| Compound | Symmetry | Functional | Volume [Å³ per atom] | experiment |
|---|---|---|---|---|
| Hf8ON2 | C2/m | r²SCAN | 16.7 | - |
| francium manganese chloride (Fr2MnCl4) | I4/mmm | r²SCAN+U+rVV10 | 32.4 | - |
| Nb-Pd-Au compound NbPd4Au3 | I4/mmm | r²SCAN | 16.1 | - |
| Sc-Ni-Cu compound Sc3Ni7Cu2 | R-3m | r²SCAN | 13.1 | - |
| Mg2Ni5GaB2 | P4/mbm | r²SCAN | 10.9 | - |
| Li3NpPu2S6 | C2/m | r²SCAN | 21.6 | - |
| RbMnSb | P4/nmm | r²SCAN+rVV10 | 31.0 | volume = 31.60 Å³/atom (diffraction) |
| Pd-Cu-Al compound Pd5CuAl4 | P4/mmm | r²SCAN | 14.0 | - |
| LiTl2SbSe4 | I-4 | r²SCAN+rVV10 | 29.3 | - |
| La-Y-Ga compound LaYGa3 | Cmcm | r²SCAN | 24.0 | - |
| Ba-Ca-Ga compound BaCa2Ga | P4/mmm | r²SCAN | 37.4 | - |
| cerium plutonium oxide (Ce4PuO10) | I4/mmm | r²SCAN+U | 13.4 | - |